First-principles data

Calculations on tetragonal Ag8 Ga1 [No. 139] with SevenNet-l3i5 (machine-learned potential) yield an E_f of -0.01 eV per atom.
With WC, we obtain for tetragonal Ge3 Ru1 Sr1 [No. 107] (remark: doubtful: it includes the strain energy of another functional's geometry) an E_f of -0.45 eV per atom.
Calculations on Ag3Hg2In3Te4Se4 [P2] with HSE06 yield an E_f of -0.42 eV per atom.
Calculations on monoclinic Cd1 Mg3 S3 Te3 Zn2 [No. 6] with MACE-MPA-0 (machine-learned potential) yield an E_f of -0.84 eV per atom.
With HSE06, we obtain for α-tellurium dioxide (remark: doubtful: it includes the strain energy of another functional's geometry) an E_f of -0.99 eV per atom. In the lab, it shows a formation enthalpy of -322.7 kJ/mol.
Calculations on NiBi [Cmcm] with PBEsol yield an E_f of 0.02 eV per atom. Experimentally, NiBi (P63/mmc) has a formation enthalpy of -7.4 kJ/mol (298.15 K, solution calorimetry in liquid Bi).
Calculations on monoclinic As1 Ba2 Bi2 Ca2 Cd2 P1 [No. 8] with PBEsol yield an E_f of -0.86 eV per atom.
Calculations on AlGa3N2PSb [Imm2] with PET-OMat-S (machine-learned potential) yield an E_f of -0.13 eV per atom.